Computed values

KMnMo<sub>2</sub>O<sub>8</sub> (C2/m) by r²SCAN => computed gap between filled and empty bands at the mesh's k-points, which can be wider than the band gap (0 if under 0.1 eV) 0.97 eV
GaAlAsSb (R3m), +2% biaxial strain in the (10-10) plane by PET-MAD-S 1.6 (machine-learned potential) (remark: without LO-TO splitting) => top optical phonon 319 cm⁻¹
SnGe<sub>4</sub>SeTe<sub>4</sub> (R3m), +1.5% uniaxial strain along [0001] by GGA-PBEsol => lattice constant a 4.156 Å, lattice constant c 53.17 Å, density 6.255 g/cm³, mean distance to the nearest neighbour 2.831 Å, shortest distance from Te to its first shell of neighbours 2.829 Å, longest distance from Te to its first shell of neighbours 3.142 Å
BaTi3O6 (R32) by GGA-PBEsol => energy of formation -2.87 eV per atom
CuGaS<sub>2</sub> (I-42d), on the lattice of CuGaSe2 by GGA-PBEsol (remark: doubtful: the gap is so narrow that the bands may be crossed or inverted) => computed band gap 0.05 eV [experimental value: unstrained CuGaS2 (chalcopyrite, I-42d): band gap = 2.4 eV (direct)]
Ni<sub>3</sub>Fe (Fm-3m) by GGA-PBEsol => energy of formation 0.04 eV per atom
ordered Na<sub>0.5</sub>Li<sub>0.5</sub>Se (P3m1), P3m1 order with 50% unlike pairs by PET-OMat-S (machine-learned potential) => volume 23.0 Å³ per atom
ordered Sn<sub>0.5</sub>Si<sub>0.5</sub>O<sub>2</sub> (Cc) by MACE-MPA-0+D3(BJ) (machine-learned potential) => energy of formation -2.22 eV per atom
rock-salt TaC (Fm-3m) by GGA-PBE => density of states within about 0.2 eV of the Fermi level 0.322 states/eV per atom, mean Fermi velocity 9.466 10⁵ m/s
SiSn (I-4m2) by GGA-PBE => density of states within about 0.2 eV of the Fermi level 0.415 states/eV per atom, mean Fermi velocity 12.19 10⁵ m/s
La<sub>2</sub>PtSi<sub>6</sub> (Amm2), -2.4% biaxial strain in the (001) plane by GGA-PBEsol => lattice constant a 3.993 Å, lattice constant b 3.889 Å, lattice constant c 22.40 Å, density 6.123 g/cm³, mean distance to the nearest neighbour 2.510 Å, shortest distance from La to its first shell of neighbours 3.016 Å
ordered Ba<sub>0.5</sub>Ca<sub>0.5</sub>F<sub>2</sub> (R-3m) by GGA-PBEsol => lattice constant a 4.129 Å, lattice constant c 19.98 Å, density 4.279 g/cm³, mean distance to the nearest neighbour 2.410 Å
Sn<sub>2</sub>As<sub>2</sub>O<sub>7</sub> (P2<sub>1</sub>/c) by GGA-PBEsol => mean electron mass 1.17 electron masses
Sc<sub>2</sub>InGaO<sub>6</sub> (P-3m1), +1.6% biaxial strain in the (0001) plane by GGA-PBEsol => lattice constant a 3.414 Å, lattice constant c 12.25 Å, density 4.975 g/cm³, mean distance to the nearest neighbour 2.070 Å, shortest distance from O to its first shell of neighbours 1.971 Å, longest distance from O to its first shell of neighbours 2.225 Å
1T-PtS<sub>2</sub> (P-3m1), on the lattice of PtSe2 by rev-vdW-DF2 => lowest optical phonon at the zone centre (negative if imaginary) 246.2 cm⁻¹
SnSi<sub>5</sub>Ge<sub>6</sub> (P3m1) by GFN1-xTB (tight binding) => lowest optical phonon at the zone centre (negative if imaginary) 30.53 cm⁻¹
ordered W<sub>0.5</sub>Mo<sub>0.5</sub>O<sub>2</sub> (P-42<sub>1</sub>m) by r²SCAN => density of states within about 0.4 eV of the Fermi level 0.239 states/eV per atom
Hf3TiB4 (Cmmm) by GGA-PBEsol => lattice constant a 6.678 Å, lattice constant b 9.455 Å, lattice constant c 3.352 Å, density 9.833 g/cm³, mean distance to the nearest neighbour 2.332 Å, shortest distance from Hf to its first shell of neighbours 2.365 Å
CaLa<sub>2</sub>TiO<sub>6</sub> (R-3) by r2SCAN+rVV10 => computed band gap 3.58 eV
MgCd<sub>2</sub>Zn<sub>3</sub>O<sub>6</sub> (C222), +1% biaxial strain in the (010) plane, other dimensions held by PBEsol+D3 => hole mass (harmonic mean over directions) 0.351 m_e
NaAlTe<sub>2</sub> (I4/mcm) by GGA-PBEsol => lattice constant a 8.126 Å, lattice constant c 6.780 Å, density 4.528 g/cm³, mean distance to the nearest neighbour 2.834 Å [experimental value: a = 8.31 Å]
orthorhombic WSnO<sub>4</sub>, -2.4% biaxial strain in the (010) plane by r²SCAN => volume 13.3 Å³ per atom [experimental value: unstrained WSnO4 (Pnna): volume = 13.65 Å³/atom (diffraction)]
Hf<sub>4</sub>Ta<sub>3</sub> (Imm2), at 6 GPa by DFT-LDA => longest distance from Hf to its first shell of neighbours 3.090 Å, change in volume -3.748 %
CuGaSeTe (Cc) by GGA-PBE => shortest distance from Cu to its first shell of neighbours 2.445 Å, longest distance from Cu to its first shell of neighbours 2.587 Å